Simulation summary

| formula | space group | system | functional | remark | result | lab value |
|---|---|---|---|---|---|---|
| β-HgS | F-43m, cubic | using the CdS cell parameters | optB88-vdW | - | shear modulus (Hill average) 9.95 GPa; Young's modulus (Hill average) 28.35 GPa; elastic constant C11 68.98 GPa; elastic constant C12 59.59 GPa; elastic constant C44 16.36 GPa; Poisson's ratio (Hill average) 0.425 | unstrained HgS (cubic, F-43m): C12 = 62.2 GPa; unstrained HgS (β, F-43m): C11 = 81.3 GPa (300 K), C44 = 26.4 GPa (300 K) |
| sodium silver chloride NaAgCl2 | P4/mmm, tetragonal | - | PBEsol | - | lowest optical phonon at the zone centre (negative if imaginary) 49.21 cm⁻¹ | - |
| Mg3PdCo8 intermetallic | P-4m2, tetragonal | - | SevenNet-l3i5 (machine-learned potential) | - | shear modulus (Hill average) 52.21 GPa; Young's modulus (Hill average) 138.8 GPa; elastic constant C11 214.2 GPa; elastic constant C12 82.27 GPa; elastic constant C13 110.3 GPa; elastic constant C33 184.1 GPa | - |
| rhombohedral BaTiO3 | - | +2% biaxial strain in (0001), no Poisson relaxation | GW (G0W0@PBEsol) | - | calculated smallest direct gap 4.937 eV | unstrained BaTiO3 (P4mm): smallest direct gap = 3.05 eV (298 K, optical absorption) |
| GeSi2 | C2/m, monoclinic | uniaxially strained by +3% along [100] | PBE | - | lattice constant a 15.05 Å; lattice constant b 3.907 Å; lattice constant c 9.299 Å; density 3.256 g/cm³; mean distance to the nearest neighbour 2.397 Å; shortest distance from Si to its first shell of neighbours 2.357 Å | - |
| lanthanum aluminum scandium oxide LaAlSc2O6 | P3m1, trigonal | - | SevenNet-l3i5 (machine-learned potential) | - | lowest optical phonon at the zone centre (negative if imaginary) -123.4 cm⁻¹ | - |
| IrRu7Ge2Si6 | Pm | - | PBEsol | - | density of states within about 0.4 eV of the Fermi level 0.591 states/eV per atom | - |
| LaBiScAlO6 | P4/n, tetragonal | - | PBEsol | - | energy relative to the I-4 order 3.826 meV/atom | - |
| ordered In0.4Ga0.6P | R3m, rhombohedral | - | MACE-MPA-0 (machine-learned potential) | - | volume 23.2 Å³/atom | - |
| Ti4In2SiO | P-3m1, trigonal | - | MACE-MPA-0 (machine-learned potential) | - | elastic constant C44 66.07 GPa | - |
| ordered Sn0.125Si0.875 | P-43m, cubic | biaxial ε_∥ = -0.5%, (001) plane | GFN1-xTB (tight binding) | - | energy relative to the unstrained cell 0.424 meV/atom; mean in-plane stress, positive in tension -0.602 GPa | - |
| Mg2SnSiN4 | I-4 | +1.6% uniaxial strain along [001] | HSE06@PBE | - | calculated band gap 3.21 eV | - |
| ordered In0.5Ga0.5N | P3m1, trigonal | - | HSE06 | - | calculated smallest direct gap 1.442 eV | In0.5Ga0.5N (alloy, wurtzite, P63mc): band gap = 1.75 eV (film, 295 K, optical absorption) |
| rock-salt MgS | - | - | r2SCAN | - | bulk modulus 85 GPa | bulk modulus = 78.9 GPa (powder, high-pressure equation of state) |
| magnesium cadmium tin oxide Mg2CdSn5O8 | Pm, monoclinic | - | rev-vdW-DF2 | doubtful: the gap is so narrow that the bands may be inverted | hole mass (harmonic mean over directions) 1.712 m_e | - |
| KAu5 intermetallic | P6/mmm, hexagonal | - | MACE-MPA-0 (machine-learned potential) | - | energy of formation -0.22 eV/atom | - |